Computed values

compound, symmetry, functional, volume [Å³/atom], expt.
Pr₆Fe₁₃Zn, I4/mcm, r²SCAN, 19, -
Mg3AgAu, Pm-3m, r²SCAN, 19, -
Sr₃SnBr₈, C222, r²SCAN+rVV10, 39, -
TiTc₄Al, Cmmm, r²SCAN, 14, -
Y6P2TeSe3, C2/m, r²SCAN, 25, -
YMg₃In₂, C2/m, r²SCAN, 24, -
C₁₂H₃₀CdI₁₀N₆O₆, P1̄, r²SCAN+rVV10, 14, -
Cs3NaTh2Se6, C2/m, r²SCAN+rVV10, 34, -
Sr2Sn3O8, P63mc, r²SCAN, 16, -
AgHfVO5, C2/c, r²SCAN, 14, -
CoRh₅Ga₄, P4/mmm, r²SCAN, 13, -
Ba2Pt4ZnGe3, P-4m2, r²SCAN, 21, -
Th₂NiB₁₀, Pbam, r²SCAN, 10, volume = 10.15 Å³/atom (diffraction)
K2Ni2PuS4, C2/m, r²SCAN, 22, -
Y₂ScIr₂, P4/mbm, r²SCAN, 22, -
RbNp(SO4)2, P21/c, r²SCAN, 14, "volume = 14.26 Å³/atom (296 K, diffraction)"